First-principles data

r²SCAN+rVV10 gives CaScBi [I4/mmm, tetragonal] a modulus of rigidity (G) of 32 GPa and a Young's modulus (Y) of 78 GPa.
HSEsol gives Cd8Zn8Te12Se3S [C2] a total magnetic moment per atom of 0.0 μ_B/atom.
r2SCAN meta-GGA gives Li3BiSiO5 [Pna21, orthorhombic] an enthalpy of formation of -2.2 eV per atom.
r2SCAN meta-GGA predicts that Zn8CrTa7O28 [P1, triclinic] has a modulus of rigidity (G) of 53 GPa and a Young's modulus (Y) of 139 GPa.
r2SCAN meta-GGA gives the (105) face of ScZr4N5 [Immm, orthorhombic] an E_surf of 1.6 J m⁻².
r²SCAN+U predicts that the (11-2) surface of SrV3O8 [C2/m] has an adsorption energy of H2O at a cation site of -1.06 eV, an adsorption energy of NH3 at a cation site of -1.00 eV and a cation-site adsorption energy of H2O relative to that of NH3 of -0.06 eV.
r²SCAN+rVV10 predicts that the (210) face of ZnIn2GeN4 [Pmn21, orthorhombic] has an E_surf of 1.7 J m⁻².
r²SCAN+rVV10 gives LiAgO [I4/mmm, tetragonal] a modulus of rigidity (G) of 26 GPa and a Young's modulus (Y) of 70 GPa.
r²SCAN+rVV10 gives the (01-18) face of Pb3As2 [R-3m, rhombohedral] a work function Φ of 3.9 eV.
r2SCAN meta-GGA predicts that imiterite Ag2HgS2 has a total magnetic moment per atom of 0.0 μ_B/atom.
r2SCAN meta-GGA gives Cu16Ga15CrSe24S8 [P1, triclinic] a ρ of 5.28 g/cm^3, an energy relative to competing phases of 19 meV per atom and an atomisation energy per atom of 3.61 eV per atom.
HSE06 hybrid DFT predicts that CaLaMgTaO6 [Pc, monoclinic] has a calculated electronic band gap of 5.9 eV.
HSE06 hybrid DFT predicts that calcite-type GaBO3 [R-3c] (no spin) has an enthalpy of formation of -2.2 eV per atom.
r²SCANh gives AgGaO2 [Pna21] a volume per atom of 14 Å3/atom. Experimentally, it has a volume of 13.59 Å³/atom (293 K, diffraction).
r2SCAN meta-GGA predicts that Ba2NbO(PO4)2F [P21] has a ρ of 4.27 g/cm^3, an energy relative to competing phases of -10 meV per atom and an atomisation energy per atom of 5.96 eV per atom.
r2SCAN meta-GGA predicts that C_i in Mn2Fe7 [P-3m1, trigonal] has an interstitial carbon binding energy of -0.24 eV, an effective volume of one added carbon atom of 2.2 Å^3 and a C-induced change in net cell magnetic moment (one atom added) of -2.71 μB.